First-principles data

When spinel HgIn2S4 is calculated with r²SCAN, the gap slope with pressure is 73.1 meV/GPa, the theoretical gap slope with log volume is -5.29 eV, the theoretical least direct gap slope with log volume is -6.06 eV and the hydrostatic bulk modulus is 72.4 GPa.

When As1 P2 Sb1 in Cm is calculated with r2SCAN+rVV10, the gap slope with pressure is -216 meV/GPa, the theoretical gap slope with log volume is 5.09 eV and the hydrostatic bulk modulus is 23.6 GPa.

When Fe1 O6 Pd1 Sb1 in P-31c is calculated with r2SCAN+U, the gap slope with pressure is 12.7 meV/GPa, the theoretical gap slope with log volume is -2.32 eV, the theoretical least direct gap slope with log volume is -2.47 eV, the log moment slope with log volume is 0.04 and the hydrostatic bulk modulus is 183 GPa.

When B1 Cs1 O8 P2 Zn1 in P-1 is calculated with r²SCAN, the gap slope with pressure is 100 meV/GPa, the theoretical gap slope with log volume is -3.47 eV, the theoretical least direct gap slope with log volume is -3.79 eV and the hydrostatic bulk modulus is 34.6 GPa.

We ran r²SCAN on Ca1 Cr2 S4 in Imma and found that its gap slope with pressure is -47.3 meV/GPa, its theoretical gap slope with log volume is 3.38 eV, its theoretical least direct gap slope with log volume is 3.50 eV, its log moment slope with log volume is 0.38 and its hydrostatic bulk modulus is 71.6 GPa.

When Mg1 P2 Si1 in Pna21 is calculated with r²SCAN, the gap slope with pressure is -11.1 meV/GPa, the theoretical gap slope with log volume is 0.87 eV, the theoretical least direct gap slope with log volume is 1.68 eV and the hydrostatic bulk modulus is 78.3 GPa.

When Ag1 O8 Sr1 W2 in P-1 is calculated with r²SCAN, the gap slope with pressure is 15.2 meV/GPa, the theoretical gap slope with log volume is -0.80 eV, the theoretical least direct gap slope with log volume is -0.26 eV, the log moment slope with log volume is -0.09 and the hydrostatic bulk modulus is 52.5 GPa.

When Ba1 Eu1 Na1 O9 Si3 in P212121 is calculated with r²SCAN, the gap slope with pressure is 9.6 meV/GPa, the theoretical gap slope with log volume is -0.74 eV, the theoretical least direct gap slope with log volume is -0.76 eV, the log moment slope with log volume is 0.08 and the hydrostatic bulk modulus is 76.8 GPa.

When NaCrSi2O6 pyroxene is calculated with r2SCAN+U, the gap slope with pressure is 36.6 meV/GPa, the theoretical gap slope with log volume is -4.80 eV, the theoretical least direct gap slope with log volume is -4.07 eV, the log moment slope with log volume is 0.10 and the hydrostatic bulk modulus is 131 GPa. Experiment gives NaCrSi2O6 (C2/c) a bulk modulus of 127.5 GPa (single crystal, single-crystal X-ray P-V data to 9.28 GPa).

We ran r2SCAN+rVV10 on C18H48Ge4Si in R3 and found that its gap slope with pressure is 162 meV/GPa, its theoretical gap slope with log volume is -1.63 eV, its theoretical least direct gap slope with log volume is -1.94 eV and its hydrostatic bulk modulus is 10.1 GPa.

When PdTeSe3 in P-1 is calculated with r2SCAN+rVV10, the gap slope with pressure is 69.3 meV/GPa, the theoretical gap slope with log volume is -1.51 eV, the theoretical least direct gap slope with log volume is -1.78 eV and the hydrostatic bulk modulus is 21.7 GPa.

When Cr3 O8 P2 in P21/c is calculated with r2SCAN+U, the gap slope with pressure is 1.1 meV/GPa, the theoretical gap slope with log volume is -0.11 eV, the theoretical least direct gap slope with log volume is -0.39 eV, the log moment slope with log volume is 0.10 and the hydrostatic bulk modulus is 103 GPa.

When C5H13ClN2O2 in P21 is calculated with r2SCAN+rVV10, the gap slope with pressure is -23.8 meV/GPa, the theoretical gap slope with log volume is 0.56 eV, the theoretical least direct gap slope with log volume is 0.54 eV and the hydrostatic bulk modulus is 23.4 GPa.

When MnAlO(PO4) in P21/c is calculated with r2SCAN+U, the gap slope with pressure is -23.2 meV/GPa, the theoretical gap slope with log volume is 1.78 eV, the theoretical least direct gap slope with log volume is 1.78 eV, the log moment slope with log volume is 0.06 and the hydrostatic bulk modulus is 76.5 GPa.

When Li4 O5 Se1 in C2/c is calculated with r²SCAN, the gap slope with pressure is 42.5 meV/GPa, the theoretical gap slope with log volume is -3.18 eV, the theoretical least direct gap slope with log volume is -3.23 eV and the hydrostatic bulk modulus is 74.9 GPa.

We ran r2SCAN+rVV10 on Cu1 Ga1 Ge1 Te4 in I-4 and found that its gap slope with pressure is -67.7 meV/GPa, its theoretical gap slope with log volume is 2.67 eV, its theoretical least direct gap slope with log volume is -1.25 eV and its hydrostatic bulk modulus is 39.5 GPa.

We ran r2SCAN+rVV10 on NH4OCN in P4/nmm and found that its gap slope with pressure is 80.6 meV/GPa, its theoretical gap slope with log volume is -1.95 eV, its theoretical least direct gap slope with log volume is -2.92 eV and its hydrostatic bulk modulus is 24.2 GPa.

We ran r2SCAN+rVV10 on CrSbS3 in P21/m and found that its gap slope with pressure is -69.4 meV/GPa, its theoretical gap slope with log volume is 2.32 eV, its theoretical least direct gap slope with log volume is 1.37 eV, its log moment slope with log volume is 0.16 and its hydrostatic bulk modulus is 33.5 GPa.

We ran r²SCAN on PtIn6Si2O9 in Fm-3m and found that its gap slope with pressure is 40.7 meV/GPa, its theoretical gap slope with log volume is -6.02 eV, its theoretical least direct gap slope with log volume is -6.10 eV and its hydrostatic bulk modulus is 148 GPa.

When Ruddlesden-Popper K3Ni2F7 is calculated with r2SCAN+U, the gap slope with pressure is 19.3 meV/GPa, the theoretical gap slope with log volume is -1.24 eV, the theoretical least direct gap slope with log volume is -1.27 eV, the log moment slope with log volume is 0.04 and the hydrostatic bulk modulus is 64.1 GPa.

When N2 Sr1 Zn2 in P-3m1 is calculated with r²SCAN, the gap slope with pressure is 38.0 meV/GPa, the theoretical gap slope with log volume is -4.64 eV, the theoretical least direct gap slope with log volume is -4.64 eV and the hydrostatic bulk modulus is 122 GPa.

We ran r²SCAN on Ba3 C3 Co1 N3 in P63/m and found that its gap slope with pressure is 16.5 meV/GPa, its theoretical gap slope with log volume is -0.92 eV, its theoretical least direct gap slope with log volume is -2.69 eV and its hydrostatic bulk modulus is 55.5 GPa.

When Tl2Zn(SeO4)2·6H2O in P21/c is calculated with r²SCAN, the gap slope with pressure is -124 meV/GPa, the theoretical gap slope with log volume is 3.25 eV, the theoretical least direct gap slope with log volume is 3.25 eV and the hydrostatic bulk modulus is 26.3 GPa.

When Ba1 Ca1 F6 Mg1 in P-31c is calculated with r²SCAN, the gap slope with pressure is 66.3 meV/GPa, the theoretical gap slope with log volume is -3.73 eV, the theoretical least direct gap slope with log volume is -3.73 eV and the hydrostatic bulk modulus is 56.2 GPa.

We ran r²SCAN on K2Ce(PO4)2 in P21/c and found that its gap slope with pressure is 35.7 meV/GPa, its theoretical gap slope with log volume is -1.97 eV, its theoretical least direct gap slope with log volume is -2.02 eV and its hydrostatic bulk modulus is 55.2 GPa. In experiments on it, the bulk modulus is 52 GPa (monoclinic, high-pressure powder XRD).

We ran r²SCAN on Ga4 Ge1 S7 in Pc and found that its gap slope with pressure is 78.3 meV/GPa, its theoretical gap slope with log volume is -2.95 eV, its theoretical least direct gap slope with log volume is -3.36 eV and its hydrostatic bulk modulus is 37.7 GPa.

We ran r²SCAN on Ho1 K3 O8 V2 in P-3m1 (remark: 4f levels left out) and found that its gap slope with pressure is 8.4 meV/GPa, its theoretical gap slope with log volume is -0.42 eV, its theoretical least direct gap slope with log volume is -0.40 eV and its hydrostatic bulk modulus is 49.4 GPa.

When double perovskite Nd2MgIrO6 is calculated with r²SCAN (remark: 4f levels left out; 4f moments left out), the gap slope with pressure is -4.7 meV/GPa, the theoretical gap slope with log volume is 0.82 eV, the theoretical least direct gap slope with log volume is 0.94 eV, the log moment slope with log volume is 0.39 and the hydrostatic bulk modulus is 173 GPa.

We ran r2SCAN+rVV10 on F18 Sb3 Tl1 in P-3 and found that its gap slope with pressure is 87.2 meV/GPa, its theoretical gap slope with log volume is -1.86 eV, its theoretical least direct gap slope with log volume is -1.92 eV and its hydrostatic bulk modulus is 21.3 GPa.

When dry ice (CO2) is calculated with r2SCAN+rVV10, the gap slope with pressure is 104 meV/GPa, the theoretical gap slope with log volume is -1.32 eV, the theoretical least direct gap slope with log volume is -1.32 eV and the hydrostatic bulk modulus is 12.7 GPa. Measurements on it find a bulk modulus of 8 GPa (from measured speeds of sound).

When Ca2 Nb1 O6 Y1 in Pc is calculated with r²SCAN, the gap slope with pressure is 11.1 meV/GPa, the theoretical gap slope with log volume is -1.39 eV and the hydrostatic bulk modulus is 125 GPa.

We ran r2SCAN+rVV10 on C6H4AgNO2 in P21/c and found that its gap slope with pressure is -161 meV/GPa, its theoretical gap slope with log volume is 3.04 eV, its theoretical least direct gap slope with log volume is 3.00 eV and its hydrostatic bulk modulus is 19.0 GPa.